r2SCAN run on Hf2ONCl2 (R3m, rhombohedral) finished: net moment = 0.00 μB per atom
r2SCAN+U run on NiCr2GeO6 (R3) finished: volume = 9.6 Å³ per atom
r2SCAN run on Re2OsAl2 (I4/mmm, tetragonal) finished: shear modulus = 137 GPa, Young's modulus = 350 GPa
phonons at Γ and the response to a field (r2SCAN) run on AgCu2Sc3Se6 (P31m, trigonal), temperature: 900, bands: hse06, carriers: electrons, doping: 19 finished: static permittivity, as AMSET was given it = 21.0, polar phonon's effective energy = 29 meV
G₀W₀@r2SCAN run on ZrTe3 (P21/m), start: r²SCAN finished: lifetime of electrons at 2 eV by G0W0 = 16.2 fs, inelastic mean free path of electrons at 2 eV by G0W0 = 4.4 nm, lifetime of holes at 2 eV by G0W0 = 8.1 fs, inelastic mean free path of holes at 2 eV by G0W0 = 2.7 nm, inelastic mean free path of electrons at 5 eV by G0W0 = 1.3 nm
r2SCAN run on Na4Pd2O (P4/nmm, tetragonal) finished: net moment = 0.00 μB per atom
Boltzmann equation in PET-MAD, on a structure that the potential relaxed and DFT didn't run on Cs4SnO4 (P-43n, cubic), temperature: 300 finished: mean width of the phonons, as a share of their frequency, at 300 K by the Boltzmann equation in a learned potential = 17.40 %
r2SCAN+D4 run on Si6As8Se3 (P31m) finished: net moment = 0.00 μB per atom
r2SCAN run on Mg3AlHfTi3N8 (R-3m, rhombohedral) finished: lowest plasma frequency of any direction = 3.03 eV, highest plasma frequency of any direction = 3.09 eV, plasma frequency along a = 3.09 eV, plasma frequency along b = 3.09 eV, plasma frequency along c = 3.03 eV, root-mean-square Fermi velocity = 4.62 10⁵ m/s
r2SCAN run on CdGeN2 (I-42d, tetragonal) finished: net moment = 0.00 μB per atom
r2SCAN run on LiTiS2 (R-3m, rhombohedral) (remark: the magnetic order is undecided) finished: net moment = 0.25 μB per atom
Boltzmann equation in the hybrid HSE06 run on GeSi2N4 (Cc, monoclinic) finished: share of the lattice thermal conductivity that is tunnelling between modes at 300 K by the Boltzmann equation in HSE06 = 0.00 %, ratio of the best direction's lattice thermal conductivity to the worst's at 300 K by the Boltzmann equation in HSE06 = 1.27, lattice thermal conductivity in HSE06 at 300 K in the worst direction = 74.5 W/(m K), mean width of the phonons, as a share of their frequency, at 300 K by the Boltzmann equation in HSE06 = 0.20 %, mean lattice thermal conductivity at 300 K by the Boltzmann equation in HSE06 = 82.44 W/(m K)
r2SCAN run on TaNb3B4O16 (P-4m2), temperature: 300 finished: lattice thermal conductivity in its best direction at 300 K by the Boltzmann equation in r2SCAN = 39.10 W/(m K), mean lattice thermal conductivity with one isotope of each element at 300 K by the Boltzmann equation in r2SCAN = 33.22 W/(m K), share of the heat-carrying phonons' scattering that is by four-phonon collisions at 300 K by the Boltzmann equation in r2SCAN = 2.2 %, free path beyond which half of the heat is carried at 300 K by the Boltzmann equation in r2SCAN = 148.1 nm, lattice thermal conductivity along a at 300 K by the Boltzmann equation in r2SCAN = 30.06 W/(m K), lattice thermal conductivity along b at 300 K by the Boltzmann equation in r2SCAN = 30.06 W/(m K)
r2SCAN run on LuHfN2 (I41/amd) finished: volume = 12.3 Å³ per atom
linear response in r2SCAN run on C14 Laves phase ScRe2 finished: electron-phonon coupling λ = 0.62
r2SCAN run on Zn4As2Br3 (Pa-3, cubic), (111) surface plane finished: ionization potential = 6.06 eV
r2SCAN run on B4 MgS, (10-10) surface plane finished: ionization potential = 6.57 eV
r2SCAN run on LuSc3Ir4 (Im-3m, cubic) finished: shear modulus = 64 GPa, Young's modulus = 171 GPa
r2SCAN+rVV10 run on RbNbS2 (P63/mmc) finished: volume = 20.9 Å³ per atom
r2SCAN run on Mn5Sc2S8 (I4/mmm, tetragonal) finished: density = 3.74 g/cm³, energy above competing phases = 91 meV/atom, cohesive energy = 4.58 eV/atom
r2SCAN run on AcSeS (Pnma, orthorhombic), (221) surface plane finished: surface energy = 0.61 J/m²
r2SCAN+rVV10 run on KICl2 (Pnma, orthorhombic) finished: bulk modulus = 16 GPa
r2SCAN+rVV10 run on MgAl2Te4 (I-4, tetragonal), (100) surface plane finished: surface energy = 0.57 J/m²
r2SCAN run on CaCu2Au3 (P6/mmm, hexagonal) finished: net moment = 0.00 μB per atom
r2SCAN run on NbAs2 (C2/m, monoclinic) finished: net moment = 0.00 μB per atom
r2SCAN+rVV10, with independent particles run on Ag2Rh4Ir6Sb8Te7Se9 (P3, trigonal), gap: HSE06, wavelength: 365, period: 100, width: 30, height: 150 finished: film's refractive index n at 365 nm = 3.53, film's extinction coefficient k at 365 nm = 2.42
r2SCAN, from the Fermi surface run on Sn4SbTe7 (P-3m1, trigonal) finished: mean plasma frequency in r2SCAN = 2.86 eV
r2SCAN+U run on Bi2Fe4O9 (Pbam, orthorhombic) finished: largest atomic moment = 3.95 μB, magnetisation = 0.00 T, lead of parallel spins over the best other order = -191 meV per magnetic atom [observed: ordered moment = 3.52 μB (single crystal, for Fe, 15 K, single-crystal neutron diffraction)]
r2SCAN run on Y3MgN (Pm-3m, cubic), (100) surface plane finished: surface energy = 1.03 J/m²
r2SCAN run on LaMgAsO (P4/nmm, tetragonal) finished: density = 5.16 g/cm³, energy above competing phases = 146 meV/atom, cohesive energy = 5.10 eV/atom
r2SCAN+rVV10 run on SnGe3Te4 (R3m, rhombohedral) finished: shear modulus = 24 GPa, Young's modulus = 59 GPa [observed: SnGe3Te4 (alloy, R3m): shear modulus = 16.5 GPa (resonant ultrasound spectroscopy at room temperature), Young's modulus = 42.9 GPa (resonant ultrasound spectroscopy at room temperature)]
HSE06 run on LiHoS2 (Fd-3m, cubic) (remark: 4f levels left out) finished: calculated least direct gap = 2.81 eV